First-principles data

With BEEF-vdW, with its ensemble's spread, we obtain for cubic calcium titanate a formation energy of -3.12 eV atom⁻¹. Experiment gives CaTiO3 (Pnma) a formation enthalpy of -1660.6 kJ/mol (298 K).
Calculations on Sc5Si3 (P63/mcm) with r2SCAN+rVV10 yield a volume per atom of 19.5 Å3/atom.
Calculations on tetragonal potassium azide with r2SCAN+D3 yield a static relative permittivity of 5.0. In experiments on KN3 (I4/mcm), the static permittivity is 6.9.
With rVV10, we obtain for rock-salt palladium hydride a compression modulus of 166 GPa. Experimentally, it has a bulk modulus of 187 GPa (polycrystal, X-ray diffraction in a diamond anvil cell).